First-principles data

## Cs3KSn4P4 in No. 186
DFT (r2SCAN) results
formation energy: -0.42 eV/atom

## Cs3TlW2S8 in No. 7
HSE06+D3 results
net spin moment: 0.00 Bohr magnetons per atom

## Li3CuCd6 in No. 11
r2SCAN+rVV10 results
degree of elongation of the equilibrium particle shape: 1.07
degree of flatness of the equilibrium particle shape: 1.05
largest {hkl} Wulff area fraction: 16 %
⟨γ⟩_Wulff: 0.85 J/m^2
nanoparticle formation energy (size 5 nm): -0.027 eV/atom
particle sphericity from the Wulff construction: 0.95

## NaPb2HoO6 in No. 26
DFT (r2SCAN) results
volume per atom: 13.4 Å^3/atom

## strontium manganite in No. 62
DFT (r2SCAN) results
site magnetic moment (max.): 2.40 μ_B
magnetic polarization J: 0.00 T
energy of the lowest non-ferromagnetic order relative to the ferromagnetic state: -143 meV per magnetic atom
measured: SrMnO3 (Pm-3m): ordered moment = 2.6 μB (for Mn, 77 K, neutron diffraction)

## UHf3C4 in No. 217, (100) face
RPBE results
ΔE_N (RPBE): -0.66 eV

## MnRhB2 in P21/c, (012) surface
DFT (r2SCAN) results
E_vac − EF: 4.92 eV

## LiLu2AgTe4 in No. 81
r2SCAN+rVV10 results
net spin moment: 0.00 Bohr magnetons per atom

## tantalum in No. 65
DFT (r2SCAN) results
shear modulus μ: 66 GPa
E: 180 GPa
measured: Ta (Im-3m): shear modulus = 68.9 GPa; Ta (bcc, Im-3m): Young's modulus = 185 GPa (293 K)

## dolomite-type BaSn(BO3)2
DFT (r2SCAN) results
net spin moment: 0.00 Bohr magnetons per atom

## TiW3 in Immm, interstitial H
DFT (r2SCAN) results
binding energy of an extra hydrogen atom to the host lattice: 0.09 eV
effective volume of one added hydrogen atom: 2.1 Å3
net cell magnetic moment change ΔM for one added H atom: 0.00 μ_B

## Ru4Pt3 in No. 139
DFT (r2SCAN) results
net spin moment: 0.00 Bohr magnetons per atom

## ScHfSi in No. 129
DFT (r2SCAN) results
net spin moment: 0.00 Bohr magnetons per atom

## W5B2C3 in P-6m2
DFT (r2SCAN) results
formation energy: -0.04 eV/atom

## NaSr15Ir8Ta8O48 in No. 1, (021) face
DFT (r2SCAN) results
remark: may be polar
surface formation energy: 1.56 J/m^2

## Cu5S3 in No. 12
DFT-PBEsol results
formation energy: -0.16 eV/atom

## TiNb15Co16Ge12Si4 in No. 6
DFT (r2SCAN) results
calculated bandgap: 0.00 eV

## KZnZrF7 in No. 63
DFT (r2SCAN) results
formation energy: -3.45 eV/atom

## Sr20Ag17Au16 in No. 8
r2SCAN+rVV10 results
net spin moment: 0.00 Bohr magnetons per atom

## tricalcium tungstate in No. 146
r2SCAN+U results
volume per atom: 13.3 Å^3/atom
measured: Ca3WO6 (P21/c): volume = 12.91 Å³/atom (diffraction)

## NiFe2O4 in P4122
r2SCAN+U results
formation energy: -1.60 eV/atom
measured: NiFe2O4 (alloy, Fd-3m): formation enthalpy = -1071 kJ/mol (298.15 K, assessed experimental thermochemistry)

## HfZr3Fe6Al2 in No. 156
DFT (r2SCAN) results
formation energy: -0.32 eV/atom

## ZrCuSb in No. 216
DFT (r2SCAN) results
volume per atom: 20.1 Å^3/atom

## Cs3BiS4 in No. 62
r2SCAN+rVV10 results
calculated smallest direct gap: 1.86 eV

## AcHf2NbN4 in R-3m
DFT (r2SCAN) results
volume per atom: 13.1 Å^3/atom

## TiPd5In4 in No. 65
DFT (r2SCAN) results
remark: the magnetic order is undecided
net spin moment: 0.00 Bohr magnetons per atom

## CsAgHfTeSe2 in No. 63
r2SCAN+rVV10 results
calculated bandgap: 0.20 eV

## Cu2Pa4O11 in C2/c
hybrid DFT (HSE06) results
calculated bandgap: 3.48 eV

## NbBe3 in No. 194
DFT (r2SCAN) results
crystallographic density Dx: 4.70 g cm⁻³
formation energy with respect to competing phases: 86 meV per atom
cohesive energy: 4.63 eV/atom
total DOS at the Fermi energy: 0.25 per eV per atom
measured: NbBe3 (R-3m): density = 4.726 g/cm³ (X-ray density)

## Sc2SnO in No. 152
hybrid DFT (HSE06) results
calculated bandgap: 0.00 eV

## SrCa2O3 in No. 164
r2SCAN, of the electrons alone, at long wavelengths results
refr. index: 1.881
Δn: 0.001

## Ba2Ac2GeS3 in No. 51
r2SCAN+rVV10 results
shear modulus μ: 32 GPa
E: 79 GPa